Calculated properties

r2SCAN+D3(BJ) predicts that SnF4 (I4/mmm) has a heat of formation of -2.64 eV per atom. In the lab, it shows a formation enthalpy of -1188 kJ/mol, or -2.463 eV/atom (298.15 K).

PET-OMat-S (machine-learned potential) gives Nb2Mo3 (C2/m) a heat of formation of -0.07 eV per atom.

DFT-PBE predicts that ordered Al₀.₅Ga₀.₅N (Pmn2₁, no. 31) has a heat of formation of -0.90 eV per atom.

PET-OMat-S (machine-learned potential) gives CaAg intermetallic (Cmcm, no. 63) a heat of formation of -0.34 eV per atom. In the lab, it shows a formation enthalpy of -56 kJ/mol (alpha-TlI type, solution calorimetry).

DFT-PBEsol gives scandium indium gallium oxide (ScInGa₂O₆) (R3, no. 146) a heat of formation of -2.27 eV per atom.

DFT (LDA) gives a nanosheet of Sc₂BiSbSe₄Te₂ (Cm, no. 8) (1L nanosheet) (remark: doubtful: it includes the strain energy of another functional's geometry) a heat of formation of -0.90 eV per atom.

PBE+D3(BJ) gives a nanosheet of triniobium octachloride (P3̄m1, no. 164) (1L nanosheet) a heat of formation of -1.33 eV per atom.

MACE-MPA-0 (machine-learned potential) gives high-temperature clinoenstatite (magnesium metasilicate) (C2/c, no. 15) a heat of formation of -2.97 eV per atom. In the lab, MgSiO3 (enstatite, Pbca) shows a formation enthalpy of -1546.8 kJ/mol (298 K).

PBE+D3(BJ) predicts that tungsten(IV) oxide (R3m, no. 160) has a heat of formation of -1.90 eV per atom. Experimentally, WO2 (P21/c) has a formation enthalpy of -570 kJ/mol (298 K).

DFT-PBE gives ordered In₀.₂₅Ga₀.₅Al₀.₂₅P (C2, no. 5) a heat of formation of -0.42 eV per atom.

r2SCAN+D3(BJ) predicts that tetragonal magnesium dihydride (remark: doubtful: it includes the strain energy of another functional's geometry) has a heat of formation of -0.28 eV per atom. When it is measured, the formation enthalpy is -17.79 kcal/mol (TiO2 type).

MACE-MPA-0 (machine-learned potential) gives lithium aluminum gallium oxide (Li₃Al₂GaO₆) (P31m, no. 157) a heat of formation of -2.42 eV per atom.

PET-MAD-S 1.6 (machine-learned potential) gives niobium vanadium boride (NbVB₄) (Immm, no. 71) a heat of formation of -0.75 eV per atom.

DFT (LDA) gives hafnium germanide (Hf₃Ge₂) (P4/mbm, no. 127) (remark: doubtful: it includes the strain energy of another functional's geometry) a heat of formation of -0.78 eV per atom.

PET-OMat-S (machine-learned potential) gives TaNbCN (P6̄, no. 174) a heat of formation of -0.68 eV per atom.

DFT (r2SCAN) gives a nanosheet of HfPtS₂Se₂ (Pm, no. 6) (1L nanosheet) (remark: doubtful: it includes the strain energy of another functional's geometry) a heat of formation of -0.98 eV per atom.